Cs2Cd2Br3F3 (space group R-3m) was studied in GGA-PBEsol, where its volume per atom equals 25.1 Å³/atom.
Within MACE-MPA-0 (machine-learned potential), HgMnTe2 (space group P-4m2) ((001)-plane biaxial strain: +0.75%) is found to have a volume per atom of 35.0 Å³/atom.
Fe4Cu13Si4 (space group F-43m) was studied in GGA-PBE, where its volume per atom equals 13.2 Å³/atom.
Within GGA-PBEsol, ZrMoC2 (space group P4/mmm) is found to have a volume per atom of 11.3 Å³/atom.
Within GGA-PBE, CoNi3B2 (space group Fmm2) is found to have a volume per atom of 8.7 Å³/atom.
Within MACE-MPA-0 (machine-learned potential), FePt4Co3 (space group P-4m2) (+1.5% biaxial strain in the (001) plane) is found to have a volume per atom of 13.8 Å³/atom.
Cu12Sn3Sb (space group Pmm2) was studied in GGA-PBEsol, where its volume per atom equals 13.9 Å³/atom.
AuZr2 (space group I4/mmm) was studied in MACE-MPA-0 (machine-learned potential), where its volume per atom equals 21.1 Å³/atom. Measurements on it find a volume of 20.52 Å³/atom (diffraction).
MgSnO3 (space group Pnma) was studied in PBE+D3, where its volume per atom equals 11.5 Å³/atom.
Within r2SCAN meta-GGA, CrMoN2 (space group P-3m1) is found to have a volume per atom of 9.1 Å³/atom.
ordered Sc0.5Ga0.5N (space group P4/mmm) was studied in GGA-PBEsol, where its volume per atom equals 10.5 Å³/atom.
Within PET-OMAD-S (machine-learned potential), ReB2-type RuB2 is found to have a volume per atom of 8.8 Å³/atom. When RuB2 (Pmmn) is measured, the volume is 8.97 Å³/atom (diffraction).
ordered Hf0.5Zr0.5Se2 (space group P2_1/m) was studied in GGA-PBEsol, where its volume per atom equals 22.4 Å³/atom.
Within PET-OMat-S+D3(BJ) (machine-learned potential), InGa3S4 (space group P3m1) is found to have a volume per atom of 22.5 Å³/atom.
ZrS2 (space group P4_2/nmc) was studied in GGA-PBE, where its volume per atom equals 20.8 Å³/atom.
Hg3Bi (space group Fm-3m) was studied in DFT-LDA, where its volume per atom equals 24.1 Å³/atom.
BaTl2 (space group P6_3/mmc) was studied in DFT-LDA, where its volume per atom equals 32.0 Å³/atom.
Within GGA-PBE, NaCl-type SnSb is found to have a volume per atom of 29.6 Å³/atom. When SnSb (Fm-3m) is measured, the volume is 28.79 Å³/atom (diffraction).
HfZr2SnO8 (space group Amm2) ((010)-plane biaxial strain: -1%) was studied in GGA-PBE, where its volume per atom equals 11.5 Å³/atom.
SrAl2ZrO6 (space group P4/mmm) was studied in SevenNet-0 (machine-learned potential), where its volume per atom equals 10.4 Å³/atom.
HfSiO4 (space group P-4m2) was studied in PET-OMat-S (machine-learned potential), where its volume per atom equals 10.4 Å³/atom. When HfSiO4 (I41/amd) is measured, the volume is 10.73 Å³/atom (diffraction).
Within r²SCAN+D3(BJ), ordered As2S1.5Te1.5 (space group C2/m) is found to have a volume per atom of 24.7 Å³/atom.
Within PET-MAD-S 1.6 (machine-learned potential), hexagonal Ag2O is found to have a volume per atom of 14.2 Å³/atom. Experiment gives Ag2O (Pn-3m) a volume of 17.50 Å³/atom (diffraction).
tetragonal perovskite PbTiO3 (under 4 GPa pressure) was studied in DFT-LDA, where its volume per atom equals 11.7 Å³/atom. As measured, PbTiO3 (P4mm) at ambient pressure has a volume of 12.66 Å³/atom (90 K, diffraction).